DFT results

[r2SCAN meta-GGA] tetragonal Dy2YPbB in P4/mmm, No. 123, (100) facet: surface formation energy = 1.13 J m-2
[r2SCAN meta-GGA] trigonal BaMg2Bi2 in P-3m1, No. 164: volume = 34.2 Å³ per atom [experiment: volume 33.63 Å³/atom (diffraction)]
[HSE06 hybrid DFT] orthorhombic Cs2LiTaO4 in Cmc2_1, No. 36: computed minimum vertical gap between the valence and conduction bands = 5.69 eV
[G0W0@r2SCAN] rhombohedral Lu2PSe in R-3m, No. 166: τe at 2 eV (G₀W₀) = 7.6 fs, electron IMFP at 2 eV (G0W0) = 4.5 nm, electron IMFP at 5 eV (G0W0) = 0.9 nm, G0W0 quasiparticle lifetime of holes 2 eV below the Fermi level = 11.8 fs, G0W0 hole inelastic mean free path at 2 eV = 5.3 nm
[r2SCAN+rVV10] monoclinic Tm5S7 in C2/m, No. 12: compression modulus = 66 GPa
[r2SCAN meta-GGA] Mn4AsTe3 in P-43m: shear modulus of elasticity = 3 GPa, Young's modulus = 10 GPa
[the bands' velocities (r2SCAN, with PBEsol's spin-orbit correction)] tetragonal Pd5Ag3Au4 in P-4m2, No. 115, spin-orbit: if heavy: intraband plasma energy at the r2SCAN level = 4.17 eV
[r2SCAN meta-GGA] Bi2InO6 in P42/mnm: net spin moment = 0.00 Bohr magnetons per atom